Simulation summary

Within PBE, MoMn (space group P4/mmm) (remark: doubtful: it includes the strain energy of another functional's geometry) is found to have a heat of formation of 0.14 eV atom⁻¹.
Within PBE, Pb4S3Se (space group R-3m) is found to have a computed direct band gap of 0.477 eV.
Within MACE-MPA-0 (machine-learned potential), Cs2CdSe2O6 (space group R-3m) is found to have an average volume per atom of 19.8 Å3/atom. Experiment gives Cs2CdSe2O6 (R-3m) a volume of 18.52 Å³/atom (298 K, diffraction).
HfO2 (space group P4_2/nmc) was studied in PBEsol, where its average volume per atom equals 10.8 Å3/atom. Experimentally, HfO2 (P21/c) has a volume of 11.53 Å³/atom (diffraction).
Pd3Al7 (space group Im-3m) was studied in r²SCAN, where its D(E) averaged from about 0.4 eV below to about 0.4 eV above EF equals 0.222 states/eV per atom.
Ga3PAs2 (space group Imm2) was studied in revPBE, where its harmonic mean of the directional hole effective masses equals 0.140 m₀.
Ti3TaCo12 (space group R-3m) (+1.2% isotropic strain within the (0001) plane) was studied in EAM (force field), where its average volume per atom equals 12.8 Å3/atom.
Within PBEsol, Cd2HgS2Se (space group P3m1) is found to have an average volume per atom of 26.2 Å3/atom.
Within r²SCAN, Li8SnO6 (space group R-3) (remark: doubtful: it includes the strain energy of another functional's geometry) is found to have a heat of formation of -2.09 eV atom⁻¹.
Within B3LYP, In3PSb2 (space group I-4m2) is found to have a computed direct band gap of 0.351 eV.
Within PBE, cubic SrTiO3 (space group Pm-3m) (under an applied pressure of 4 GPa) is found to have an effective mass of electrons of 0.53 m₀. As measured, SrTiO3 (Pm-3m) has an electron mass of 1.3 m_e (density-of-states, degenerate n-type, Schottky barrier tunnelling).
Within PBEsol, Cs5RbI6 (space group P-3m1) is found to have a heat of formation of -1.70 eV atom⁻¹.
Within PBEsol, Ti3Co3Ge2Si (space group P-6) (at 8 GPa) is found to have an average volume per atom of 12.5 Å3/atom.
Within PBE, AsGa2AlN4 (space group P-42m) is found to have a D(E) averaged from about 0.2 eV below to about 0.2 eV above EF of 0.114 states/eV per atom.
Within PBEsol, La2ScAlO6 (space group P4/mbm) is found to have an average volume per atom of 11.9 Å3/atom.
Within PET-OMat-S+D3(BJ) (machine-learned potential), gamma-InSe (space group R3m) (+2% axial strain in the [0001] direction) is found to have an E_strain of 0.949 meV/atom and a stress along the uniaxial loading direction (positive for tension) of 0.493 GPa.
cubic BaSi2 was studied in PET-OMat-S (machine-learned potential), where its average volume per atom equals 25.9 Å3/atom. As measured, BaSi2 (P-3m1) has a volume of 25.20 Å³/atom (diffraction).
Within revPBE+D3, wurtzite ZnS (space group P63mc) (+1% biaxial strain in the (10-10) plane) is found to have an average volume per atom of 19.8 Å3/atom. Experiment gives unstrained ZnS (P63mc) a volume of 19.81 Å³/atom (diffraction).
Within WC, AuZn3B (space group P6/mmm) (at 6 GPa) is found to have a D(E) averaged from about 0.2 eV below to about 0.2 eV above EF of 0.169 states/eV per atom.
Within LDA, InGaPAs (space group P3m1) (+2.25% axial strain in the [0001] direction) is found to have a lowest zone-center optical phonon frequency (negative if imaginary) of 56.29 cm⁻¹.
LaScB2Se6 (space group R-3) was studied in PBEsol, where its harmonic mean of the directional hole effective masses equals 0.494 m₀.
InGa2AlAs4 (space group Pm) was studied in r²SCAN, where its effective mass of electrons equals 0.07 m₀.
A freestanding sheet of SnPt2Se6 (+2% in-plane biaxial strain) was studied in PBE, where its ionization potential equals 5.54 eV.
Within PBEsol, beta-Cu2P2O7 (space group C2/m) is found to have an average volume per atom of 11.1 Å3/atom. When it is measured, the volume is 10.91 Å³/atom (diffraction).
Within HSE06@PBE, Li2TaNbO6 (space group R3) (at 2.5 GPa) is found to have a computed direct band gap of 6.033 eV.
InBAs2 (space group P-4m2) (+4.5% isotropic strain within the (001) plane) was studied in PET-OMAD-S (machine-learned potential) (remark: without LO-TO splitting), where its highest phonon wavenumber at q = 0 (without LO–TO splitting) equals 541 cm⁻¹.
zinc-blende GaAs (+1% isotropic strain within the (110) plane) was studied in PBEsol (remark: doubtful: the gap is so narrow that the bands may be inverted), where its effective mass of electrons equals 0.02 m₀. In experiments on unstrained GaAs (F-43m), the electron mass is 0.067 m_e (bulk).
simple cubic Sb was studied in PBE+D4, where its average volume per atom equals 29.4 Å3/atom. As measured, it has a volume of 31.55 Å³/atom (diffraction).
SrGeMoO6 (space group P312) (-2.25% isotropic strain within the (11-20) plane) was studied in PBE, where its lattice parameter along the a axis equals 5.091 Å, its lattice constant c equals 5.284 Å, its density ρ equals 4.832 g/cm³, its average distance from each atom to its closest neighbor equals 1.975 Å, its shortest Mo–X distance (X in the first shell) equals 1.906 Å and its longest Mo bond length in the first coordination shell equals 1.951 Å.
Within HSE06@PBE, In2ClI (space group Amm2) (ε = +1.5% along [010], all other strain components zero) is found to have a computed energy band gap of 1.36 eV.
Within r²SCAN, WMo2 (space group P-3m1) (cell parameters taken from NbMo2) (remark: doubtful) is found to have an average Fermi velocity of 7.755 10⁵ m/s.
Within SevenNet-l3i5 (machine-learned potential), BaPbHf2O6 (space group P4/mmm) (remark: without LO-TO splitting) is found to have a highest phonon wavenumber at q = 0 (without LO–TO splitting) of 710 cm⁻¹.